How well do first-principles methods describe Na2SO4 (Cmcm)?

Density
- calculated, r²SCAN: 2.74 g/cm³
- calculated, HSE06: 2.67 g/cm³
- calculated, GGA-PBEsol: 2.701 g/cm³
- calculated, GGA-PBE: 2.58 g/cm³
- measured: 2.697 g/cm³ (III, 298 K)

Volume
- calculated, r²SCAN: 12.31 Å³/atom
- calculated, HSE06: 12.61 Å³/atom
- calculated, GGA-PBE: 13.07 Å³/atom
- calculated, PET-MAD-S 1.6 (machine-learned potential): 12.25 Å³/atom
- calculated, GGA-PBEsol: 12.47 Å³/atom
- calculated, PET-OMat-S (machine-learned potential): 12.98 Å³/atom
- calculated, AM05: 12.72 Å³/atom
- calculated, MACE-MPA-0 (machine-learned potential): 13.18 Å³/atom
- calculated, LDA+U: 11.66 Å³/atom
- measured: 12.57 Å³/atom (diffraction)

Formation energy
- calculated, HSE06: -1.877 eV/atom
- calculated, AM05: -1.814 eV/atom
- calculated, MACE-MPA-0 (machine-learned potential): -1.969 eV/atom
- calculated, r²SCAN: -1.966 eV/atom
- calculated, GGA-PBEsol: -1.907 eV/atom
- calculated, GGA-PBE: -1.791 eV/atom
- measured: -330.9 kcal/mol, or -2.0499 eV/atom (formation enthalpy, III, 298 K)
- measured: -1381.4 kJ/mol, or -2.0453 eV/atom (formation enthalpy, III, 298 K)